DFT results

Within DFT-PBEsol, Ti₂ZrBa₃O₉ (Cmm2) (under biaxial strain of -0.8% in the (100) plane) is found to have a volume per atom of 13.4 Å3/atom. Within RPBE, barium bismuthate (Pm-3m) is found to have a volume per atom of 18.0 Å3/atom. Experiment gives BaBiO3 (C2/m) a volume of 16.51 Å³/atom (diffraction). CsCl-type MgRh (Pm-3m) was studied in DFT (r2SCAN), where its volume per atom equals 14.7 Å3/atom. Experimentally, it has a volume of 14.88 Å³/atom (diffraction). TlScS₂ (P6₃/mmc) was studied in DFT (LDA), where its volume per atom equals 21.3 Å3/atom. Within DFT-PBEsol, Ga₄As₃P (P-43m) is found to have a volume per atom of 22.4 Å3/atom. B1 hafnium carbide was studied in DFT-PBEsol, where its volume per atom equals 12.3 Å3/atom. Sn₃Ge₅ (Pm) (1 GPa) was studied in GFN1-xTB (tight binding), where its volume per atom equals 26.8 Å3/atom. Within DFT (r2SCAN), Ti₂NbSi₂Ge (P2/m) is found to have a volume per atom of 15.6 Å3/atom. Within DFT-PBEsol, Al₂NiRu (Cmmm) is found to have a volume per atom of 12.5 Å3/atom. Cd2SSe (R3m) (+1% biaxial strain in the (0001) plane) was studied in Stillinger-Weber (force field), where its volume per atom equals 26.6 Å3/atom. LiLaOS (P4/nmm) was studied in DFT-PBE, where its volume per atom equals 17.7 Å3/atom. Within Stillinger-Weber (force field), ZnCdS₂ (P3m1) is found to have a volume per atom of 22.1 Å3/atom. Within DFT-PBEsol, VTaO₅ (P2/m) is found to have a volume per atom of 15.6 Å3/atom. Experiment gives VTaO5 (Pnma) a volume of 16.19 Å³/atom (diffraction). Within DFT-PBEsol, GaInO₃ (Cm) (+2% uniaxial deformation along [001]) is found to have a volume per atom of 11.9 Å3/atom. In the lab, unstrained GaInO3 (P63/mmc) shows a volume of 11.42 Å³/atom (diffraction). W₃VCN₃ (P3m1) was studied in PET-MAD-S 1.6 (machine-learned potential), where its volume per atom equals 9.9 Å3/atom. Within PBE+D3(BJ), HfSSe (C2/m) (6 GPa) is found to have a volume per atom of 20.5 Å3/atom. Within optB88-vdW, MoNbN₂ (Pmm2) (under biaxial strain of -1.2% in the (001) plane) is found to have a volume per atom of 10.5 Å3/atom. Pt₂Ge (Pnma) was studied in PET-OMat-S (machine-learned potential), where its volume per atom equals 16.0 Å3/atom. PbMgGe₂N₄ (Cm) was studied in MACE-MPA-0 (machine-learned potential), where its volume per atom equals 14.2 Å3/atom. hexagonal close-packed palladium was studied in DFT-PBEsol, where its volume per atom equals 14.6 Å3/atom. Experiment gives Pd (Fm-3m) a volume of 14.75 Å³/atom (diffraction). Cu2InGaS4 (I-4) was studied in DFT-PBEsol, where its volume per atom equals 19.7 Å3/atom. Within PET-OMAD-S (machine-learned potential), rock salt silver chloride (Fm-3m) (under biaxial strain of -3% in the (110) plane) is found to have a volume per atom of 19.9 Å3/atom. When unstrained AgCl (Fm-3m) is measured, the volume is 21.33 Å³/atom (diffraction). Within DFT-PBEsol, GeSi₃ (Cm) (under biaxial strain of -2% in the (001) plane) is found to have a volume per atom of 20.1 Å3/atom. VBi₂AsO₈ (I-4) (under biaxial strain of +0.8% in the (110) plane) was studied in DFT-PBE, where its volume per atom equals 13.2 Å3/atom. Sn₂GeS₃ (P-3m1) was studied in PET-OMAD-S (machine-learned potential), where its volume per atom equals 22.0 Å3/atom. MgB₂SnO₆ (R-3) was studied in DFT-PBE, where its volume per atom equals 9.9 Å3/atom. Measurements on it find a volume of 9.55 Å³/atom (diffraction). Within DFT-PBE, Al₈Mn₄Y (I4/mmm) is found to have a volume per atom of 15.1 Å3/atom. Within PBE+D3(BJ), W₂S₃Te (Imm2) (+1% uniaxial deformation along [100]) is found to have a volume per atom of 19.5 Å3/atom. Within vdW-DF-cx, Sn₄Ni₃Au (Pmma) is found to have a volume per atom of 18.5 Å3/atom. Within DFT-PBEsol, AuPt (P-6m2) (under biaxial strain of +0.75% in the (0001) plane) is found to have a volume per atom of 16.1 Å3/atom. EuCoC4 (Pbam) was studied in PBE+U, where its volume per atom equals 10.9 Å3/atom. Within DFT-PBEsol, GaB₂N₂P (P3m1) is found to have a volume per atom of 9.7 Å3/atom.